Within DFT-PBEsol, ordered Ta₀.₅Nb₀.₅B (Amm2, no. 38) (+3% uniaxial strain along [100]) is found to have a mean density of states in a window of roughly ±0.2 eV centred on EF of 0.213 states/eV per atom, a strain energy per atom of 14.19 meV per atom and a uniaxial stress σ (positive in tension) of 13.74 GPa.
Within PBE+U, the rubidium potassium nickel oxide RbK₂Ni₂O₄ (Cmcm, no. 63) is found to have a heat of formation of -1.29 eV/atom.
In experiments on CsMn2P2 (I4/mmm), the ordered moment is 2.94 μB (for Mn, 3.5 K, neutron powder diffraction). the cesium manganese phosphide CsMn₂P₂ (I4/mmm, no. 139) was studied in DFT (LDA), where its mean density of states in a window of roughly ±0.2 eV centred on EF equals 0.779 states/eV per atom, its spin polarization around the Fermi energy equals -62.08 % and its max. atomic spin moment ms equals 1.573 μB.
Within PBE0, the strontium magnesium iron hydride SrMgFeH₆ (F-43m, no. 216) (on the lattice of BaMgFeH6) is found to have a calculated minimum direct energy gap of 4.263 eV.
Within DFT-r2SCAN, the scandium ruthenium phosphide ScRuP (P-62m, no. 189) (remark: doubtful: it includes the strain energy of another functional's geometry) is found to have a heat of formation of -1.28 eV/atom.
Within DFT (LDA), Cu6Al5 (C2/c) is found to have a mean density of states in a window of roughly ±0.4 eV centred on EF of 0.338 states/eV per atom.
Within TPSS, the hafnium niobium carbide HfNbC₂ (R-3m, no. 166) is found to have a mean density of states in a window of roughly ±0.2 eV centred on EF of 0.320 states/eV per atom and an average band velocity magnitude at EF of 6.327 10⁵ m/s.
Within DFT-r2SCAN, the zirconium ruthenium nitride ZrRuN₂ (R-3m, no. 166) (+1.2% shear strain between [0001] and [1-100]) is found to have a calculated Eg of 0.59 eV.
Ni2Al (P-3m1) (+4.5% uniaxial strain along [11-20]) was studied in DFT-r2SCAN, where its strain averaged over the two transverse directions equals -1.529 %.
A two-dimensional crystal of Hf₆S₁₀TeSe (+2% biaxial strain in its plane) was studied in DFT-PBE, where its ionisation energy equals 5.86 eV.
WSiC₂ (P3m1, no. 156) was studied in DFT-PBEsol, where its a-axis length equals 3.096 Å, its c-axis length equals 16.64 Å, its ρ_calc equals 8.511 g cm⁻³ and its ⟨dNN⟩ equals 1.935 Å.
Within PBE+D3(BJ), the gallium aluminum oxide GaAlO₃ (Cm, no. 8) (+1% biaxial strain in the (001) plane) (remark: doubtful) is found to have a hole effective mass mh* harmonically averaged over directions of 4.180 m_e.